1. Ga$_5$AlAs$_6$ (Cm, no. 8), +0.75% equibiaxial strain in (001): GFN1-xTB (tight binding) energy relative to the unstrained structure 0.790 meV atom⁻¹, average in-plane stress (σ$_{xx}$ + σ$_{yy}$)/2 (tensile > 0) 0.776 GPa
2. titanium dioxide(B): DFT-PBEsol cell volume per atom 11.8 Å³ per atom; vs experiment: TiO2 (P42/mnm): volume = 10.39 Å³/atom (diffraction)
3. rhombohedral cadmium metastannate, +3% equibiaxial strain in (11$\bar{2}$0): DFT-PBEsol cell volume per atom 13.5 Å³ per atom
4. indium nitride, (10$\bar{1}$0) plane strained biaxially by +3%, remaining dimensions unchanged: GFN1-xTB (tight binding) min. optical phonon freq. at Γ (imag. as negative) 70.00 cm^-1
5. Nb$_2$AlCN$_2$ (I4mm, no. 107): DFT-PBEsol calculated E$_{gap}$ 0.00 eV
6. Nd2ZnTiO6 (P4/mmm), at 15 GPa: revTPSS (remark: doubtful: the cells may be in different spin or electronic states, so their differences needn't come from the stated change) magnetic moment per atom 0.63 μB/atom
7. MnCo$_3$PbSi$_3$ (R3, no. 146): DFT-PBEsol magnetic moment per atom 0.26 μB/atom
8. Nb$_2$W$_2$CN (P4mm, no. 99): DFT-PBEsol electronic DOS in a window of about ±0.2 eV centered on the Fermi energy 0.357 states/eV per atom, Drude plasma energy ħω_p averaged over directions 4.972 eV, ω$_p$ (basal plane) 5.495 eV, bare c-axis plasma frequency ω$_p$,c 3.711 eV, bulk resistivity × MFP, directional mean 12.51 10⁻¹⁶ Ω m², ρλ figure of merit for basal-plane transport 10.46 10⁻¹⁶ Ω m²
9. ordered Mo$_{0.5}$W$_{0.5}$O$_2$ (Cmmm, no. 65): DFT-PBE ΔE$_f$ -1.90 eV/atom
10. MnNi$_6$Pt (P4/mmm, no. 123): MACE-MPA-0 (machine-learned potential) polycrystalline shear modulus in the Voigt-Reuss-Hill approximation 92.12 GPa, isotropic Young's modulus in the Voigt–Reuss–Hill (VRH) scheme 238.9 GPa, c$_{11}$ 279.1 GPa, c$_{12}$ 159.8 GPa, c$_{13}$ 155.7 GPa, c$_{33}$ 264.2 GPa
11. ordered Si$_{0.5}$Sn$_{0.5}$ (Cm, no. 8): PET-OMAD-S (machine-learned potential) cell volume per atom 26.7 Å³ per atom
12. TaTiSi2 (Cmmm): WC cell volume per atom 15.0 Å³ per atom
13. ordered W$_{0.25}$Mo$_{0.75}$S$_{0.5}$Se$_{1.5}$ (Cm, no. 8): HSE06+D3(BJ)-ATM calculated direct gap E$_g$,dir 1.812 eV
14. Ge$_2$Si$_9$C (P3m1, no. 156), +1.6% equibiaxial strain in (0001): PBE+D3 cell volume per atom 19.7 Å³ per atom
15. AgInMn$_2$O$_6$ (C2/c, no. 15): DFT-r2SCAN magnetic moment per atom 0.00 μB/atom
16. HfTaTiO$_6$ (Imm2, no. 44): r²SCAN+rVV10 (remark: doubtful: it includes the strain energy of another functional's geometry) ΔE$_f$ -3.32 eV/atom